Formula; Space group; Case; Functional; Remark; Result; expt.
Pb4Ge3Si3; Imm2; -; r2SCAN+rVV10; doubtful: it includes the strain energy of another functional's geometry; formation energy 0.31 eV/atom; -
Cu3As2O8; P-1; -; MACE-MPA-0 (machine-learned potential); "not the ground state; without LO-TO splitting"; highest zone-center phonon frequency 782 cm-1; -
BeO; P42/mnm; -; PET-OMat-S+D3(BJ) (machine-learned potential); -; volume 7.2 Å³/atom; volume 6.97 Å³/atom (diffraction)
HfCu; P4/nmm; lattice parameters set to HfPd values; SOGGA; -; calculated band gap 0.00 eV; -